First-principles data

LDA gives Al3 As1 P1 Sb1 [P3m1] (lattice fixed to that of Ga₃PAsSb) a lowest optical phonon at the zone centre (negative if imaginary) of 55.14 cm⁻¹.

PBE predicts that N1 Nb1 [Fm3̄m] (lattice fixed to that of HfN) has a density of states within about 0.2 eV of the Fermi level of 0.518 states/eV per atom, a mean Fermi velocity of 7.844 10⁵ m/s, a shear modulus (Hill average) of 95.95 GPa, a Young's modulus (Hill average) of 250.7 GPa, an elastic constant C11 of 430.9 GPa and an elastic constant C12 of 108.2 GPa. As measured, unstrained N1 Nb1 (Fm-3m) has a shear modulus of 165 GPa (Voigt average of elastic constants measured by neutron scattering), a Young's modulus of 400 GPa (sound velocity), a C11 of 608 GPa (295 K, neutron scattering) and a C12 of 134 GPa (295 K, neutron scattering).